First-principles data

crystal	space group	system	method	remark	result	experiment
merenskyite (palladium ditelluride)	-	-	PBEsol	-	lattice constant a 4.040 Å; lattice parameter c 5.075 Å; density 8.371 g/cm^3; nearest-neighbor distance averaged over all atoms 2.697 Å; d_min(Pd–first shell) 2.697 Å; longest Pd–neighbour distance in the first coordination sphere 2.697 Å	a = 4.037, c = 5.132 Å (merenskyite), density = 8.29 g/cm³ (CdI2 type, polycrystal)
HfZrTi2N4	P4/mmm	-	PBEsol	-	lattice constant a 3.109 Å; lattice parameter c 8.760 Å; density 8.264 g/cm^3; nearest-neighbor distance averaged over all atoms 2.181 Å	-
ordered In₀.₅Ga₀.₅N	P4̄m2	-2% biaxial strain in the (110) plane	PBEsol	-	lattice constant a 3.346 Å; lattice parameter c 4.690 Å; density 6.729 g/cm^3; nearest-neighbor distance averaged over all atoms 2.005 Å; d_min(Ga–first shell) 1.964 Å; longest Ga–neighbour distance in the first coordination sphere 1.964 Å	-
löllingite (iron diarsenide)	-	-1.5% uniaxial strain along [100]	PBEsol	-	lattice constant a 5.172 Å; unit-cell parameter b 5.930 Å; lattice parameter c 2.857 Å; density 7.795 g/cm^3; nearest-neighbor distance averaged over all atoms 2.324 Å; d_min(As–first shell) 2.324 Å	FeAs2 (Pnnm): a = 5.291, b = 5.987, c = 2.88 Å (powder XRD, on the paper's own axes); unstrained FeAs2 (loellingite, Pnnm): density = 7.4 g/cm³
KMgBi	P4/nmm	-	r2SCAN	-	lattice constant a 4.894 Å; lattice parameter c 8.409 Å; density 4.491 g/cm^3; nearest-neighbor distance averaged over all atoms 3.216 Å	a = 4.881, c = 8.382 Å
YScGaN₃	P3m1	-0.75% biaxial strain in the (0001) plane	PBEsol	-	lattice constant a 3.207 Å; lattice parameter c 7.716 Å; density 5.936 g/cm^3; nearest-neighbor distance averaged over all atoms 2.228 Å; d_min(Ga–first shell) 2.173 Å; longest Ga–neighbour distance in the first coordination sphere 2.204 Å	-
hcp zinc metal	-	+4.5% biaxial strain in the (11-20) plane	PBEsol	-	lattice constant a 2.672 Å; density 7.076 g/cm^3; nearest-neighbor distance averaged over all atoms 2.556 Å; d_min(Zn–first shell) 2.556 Å	unstrained Zn (hcp, P63/mmc): density = 7.1 g/cm³ (298 K); unstrained Zn (hexagonal, P63/mmc): a = 2.665, c = 4.946 Å
ordered In₀.₅Al₀.₅N	P3m1	+1.6% biaxial strain in the (0001) plane	PBEsol	-	lattice constant a 3.360 Å; lattice parameter c 5.403 Å; density 5.338 g/cm^3; nearest-neighbor distance averaged over all atoms 1.965 Å; d_min(In–first shell) 2.107 Å; longest In–neighbour distance in the first coordination sphere 2.184 Å	-
cubic potassium metatantalate	-	at 2 GPa	PBEsol	-	lattice constant a 3.977 Å; density 7.074 g/cm^3; nearest-neighbor distance averaged over all atoms 2.153 Å; d_min(O–first shell) 1.989 Å; longest O–neighbour distance in the first coordination sphere 1.989 Å; relative volume change -0.952 %	KTaO3 (cubic perovskite, Pm-3m) at ambient pressure: density = 7.022 g/cm³ (calculated from crystal structure); KTaO3 (perovskite, Pm-3m) at ambient pressure: a = 3.989 Å (cubic or pseudocubic cell)
palladium (Pd)	Fm3̄m	at 15 GPa	PBEsol	-	lattice constant a 3.796 Å; density 12.93 g/cm^3; nearest-neighbor distance averaged over all atoms 2.684 Å; d_min(Pd–first shell) 2.684 Å; longest Pd–neighbour distance in the first coordination sphere 2.684 Å; relative volume change -6.017 %	Pd (Fm-3m) at ambient pressure: density = 12.02 g/cm³ (at STP); Pd (cubic, Fm-3m) at ambient pressure: a = 3.89 Å
NaCl-type barium monosulfide	-	-	PBEsol	-	lattice constant a 6.341 Å; density 4.412 g/cm^3; nearest-neighbor distance averaged over all atoms 3.171 Å; d_min(Ba–first shell) 3.171 Å; longest Ba–neighbour distance in the first coordination sphere 3.171 Å	a = 6.387 Å (rock-salt), density = 4.3 g/cm³ (cubic, 293 K)
trigonal trimagnesium diantimonide	-	at 4 GPa	PBEsol	-	lattice constant a 4.449 Å; lattice parameter c 6.986 Å; density 4.389 g/cm^3; nearest-neighbor distance averaged over all atoms 2.814 Å; d_min(Mg–first shell) 2.770 Å; longest Mg–neighbour distance in the first coordination sphere 3.158 Å	Mg3Sb2 (La2O3 type, P-3m1) at ambient pressure: a = 4.582, c = 7.243 Å (alpha form); Mg3Sb2 (P-3m1) at ambient pressure: density = 4.09 g/cm³
rock-salt columbium carbide	Fm3̄m	at 6 GPa	PBEsol	-	lattice constant a 4.423 Å; density 8.053 g/cm^3; nearest-neighbor distance averaged over all atoms 2.212 Å; d_min(C–first shell) 2.212 Å; longest C–neighbour distance in the first coordination sphere 2.212 Å; relative volume change -1.789 %	NbC (B1 (NaCl), Fm-3m) at ambient pressure: a = 4.469 Å (MC_x); NbC (rock-salt, Fm-3m) at ambient pressure: density = 7.6 g/cm³
TiWAl₆	P4/mmm	-	PBEsol	-	lattice constant a 3.792 Å; lattice parameter c 8.395 Å; density 5.416 g/cm^3; nearest-neighbor distance averaged over all atoms 2.681 Å	-
rock-salt zirconium(III) nitride	-	at 8 GPa	PBEsol	-	lattice constant a 4.510 Å; density 7.619 g/cm^3; nearest-neighbor distance averaged over all atoms 2.255 Å; d_min(N–first shell) 2.255 Å; longest N–neighbour distance in the first coordination sphere 2.255 Å; relative volume change -2.760 %	ZrN (Fm-3m) at ambient pressure: a = 4.578 Å, density = 7.32 g/cm³ (theoretical density)
zinc-blende cadmium(II) selenide	-	at 4 GPa	PBEsol	-	lattice constant a 5.950 Å; density 6.034 g/cm^3; nearest-neighbor distance averaged over all atoms 2.577 Å; d_min(Se–first shell) 2.577 Å; longest Se–neighbour distance in the first coordination sphere 2.577 Å; relative volume change -6.357 %	CdSe (zincblende, F-43m) at ambient pressure: density = 5.74 g/cm³ (300 K); CdSe (β (cubic), F-43m) at ambient pressure: a = 6.05 Å
rock-salt PbTe	Fm-3m	-	PBEsol	-	lattice constant a 6.436 Å; density 8.341 g/cm^3; nearest-neighbor distance averaged over all atoms 3.218 Å	a = 6.455 Å (rocksalt, single crystal, 250 K, single-crystal x-ray diffraction), density = 8.164 g/cm³ (altaite, 293 K)
SnSi₅	I4̄m2	-1.5% biaxial strain in the (001) plane	r2SCAN	-	lattice constant a 3.911 Å; lattice parameter c 17.13 Å; density 3.284 g/cm^3; nearest-neighbor distance averaged over all atoms 2.392 Å; d_min(Si–first shell) 2.360 Å; longest Si–neighbour distance in the first coordination sphere 2.538 Å	-
HfTaVC2	R3m	-	PBEsol	-	lattice constant a 3.107 Å; lattice parameter c 21.94 Å; density 11.79 g/cm^3; nearest-neighbor distance averaged over all atoms 2.145 Å	-
zinc-blende BP	F-43m	-	PBEsol	-	lattice constant a 4.521 Å; density 3.003 g/cm^3; nearest-neighbor distance averaged over all atoms 1.958 Å; d_min(B–first shell) 1.958 Å; longest B–neighbour distance in the first coordination sphere 1.958 Å	a = 4.538 Å (zincblende, 298 K), density = 2.97 g/cm³ (sphalerite, theoretical (X-ray) density)
NaTl-type LiGa	-	-	PBEsol	doubtful	lattice constant a 6.152 Å; nearest-neighbor distance averaged over all atoms 2.664 Å; d_min(Ga–first shell) 2.664 Å; longest Ga–neighbour distance in the first coordination sphere 2.664 Å	a = 6.22 Å (NaTl type, 300 K)
Na	P63/mmc	-	PBEsol	-	lattice constant a 3.712 Å; lattice parameter c 6.095 Å; density 1.050 g/cm^3; nearest-neighbor distance averaged over all atoms 3.712 Å	a = 3.767, c = 6.154 Å (hcp A3, below 51 K), density = 1.009 g/cm³ (hcp, 5 K, X-ray)
rutile germanium(IV) oxide	P4₂/mnm	-	PBEsol	-	lattice constant a 4.431 Å; lattice parameter c 2.886 Å; density 6.134 g/cm^3; nearest-neighbor distance averaged over all atoms 1.885 Å; avg. distance from Ge to its 6 NNs 1.897 Å	a = 4.407, c = 2.862 Å (powder), density = 6.239 g/cm³ (tetragonal, 298 K)
δ′-niobium(III) nitride	P6₃/mmc	+2.4% biaxial strain in the (0001) plane	PBEsol	-	lattice constant a 3.029 Å; lattice parameter c 5.438 Å; density 8.217 g/cm^3; nearest-neighbor distance averaged over all atoms 2.215 Å; d_min(N–first shell) 2.215 Å; longest N–neighbour distance in the first coordination sphere 2.215 Å	unstrained NbN (hexagonal): density = 8.4 g/cm³; unstrained NbN (δ', anti-NiAs type, P63/mmc): a = 2.968, c = 5.535 Å (nominal formula, NbNx)
niobium monoarsenide (NbAs)	I4₁md	at 10 GPa	PBEsol	-	lattice constant a 3.392 Å; lattice parameter c 11.33 Å; density 8.547 g/cm^3; nearest-neighbor distance averaged over all atoms 2.562 Å; d_min(As–first shell) 2.562 Å; longest As–neighbour distance in the first coordination sphere 2.567 Å	NbAs (I41md) at ambient pressure: a = 3.449, c = 11.665 Å; NbAs (tetragonal, I41md) at ambient pressure: density = 7.93 g/cm³
rock-salt barium monoselenide	-	-	PBEsol	-	lattice constant a 6.550 Å; density 5.113 g/cm^3; nearest-neighbor distance averaged over all atoms 3.275 Å; d_min(Se–first shell) 3.275 Å; longest Se–neighbour distance in the first coordination sphere 3.275 Å	a = 6.593 Å (NaCl type, 298 K), density = 5.02 g/cm³ (B1)
MoSi2-type Ti₂Pd	I4/mmm	-1.5% biaxial strain in the (001) plane	PBEsol	-	lattice constant a 3.041 Å; lattice parameter c 10.01 Å; density 7.255 g/cm^3; nearest-neighbor distance averaged over all atoms 2.706 Å; d_min(Pd–first shell) 2.706 Å; longest Pd–neighbour distance in the first coordination sphere 2.706 Å	unstrained Ti2Pd (I4/mmm): a = 3.09, c = 10.054 Å (X-ray powder diffraction)
tetragonal rutile tin(IV) oxide	-	-	PBEsol	-	lattice constant a 4.773 Å; lattice parameter c 3.217 Å; density 6.830 g/cm^3; nearest-neighbor distance averaged over all atoms 2.067 Å; avg. distance from Sn to its 6 NNs 2.071 Å	a = 4.74 Å, density = 6.95 g/cm³ (cassiterite, single crystal)
rock-salt scandium monoantimonide	-	-	PBEsol	-	lattice constant a 5.804 Å; density 5.665 g/cm^3; nearest-neighbor distance averaged over all atoms 2.902 Å; d_min(Sc–first shell) 2.902 Å; longest Sc–neighbour distance in the first coordination sphere 2.902 Å	a = 5.838 Å (NaCl type, X-ray diffraction)
2H-aluminium nitride	-	-0.5% biaxial strain in the (0001) plane	PBEsol	-	lattice constant a 3.099 Å; lattice parameter c 5.003 Å; density 3.271 g/cm^3; nearest-neighbor distance averaged over all atoms 1.887 Å; d_min(N–first shell) 1.887 Å; longest N–neighbour distance in the first coordination sphere 1.903 Å	unstrained AlN (hexagonal, P63mc): density = 3.26 g/cm³ (theoretical); unstrained AlN (wurtzite, P63mc): a = 3.111, c = 4.979 Å
Al₃BN₂P₂	P4̄m2	-	r2SCAN	-	lattice constant a 3.320 Å; lattice parameter c 9.324 Å; density 2.936 g/cm^3; nearest-neighbor distance averaged over all atoms 1.956 Å; d_min(N–first shell) 1.929 Å; longest N–neighbour distance in the first coordination sphere 1.945 Å	-
LiZnP	F-43m	at 8 GPa	PBEsol	-	lattice constant a 5.501 Å; density 4.122 g/cm^3; nearest-neighbor distance averaged over all atoms 2.382 Å; d_min(Zn–first shell) 2.382 Å; longest Zn–neighbour distance in the first coordination sphere 2.382 Å; relative volume change -8.855 %	LiZnP (antifluorite type, F-43m) at ambient pressure: a = 5.78 Å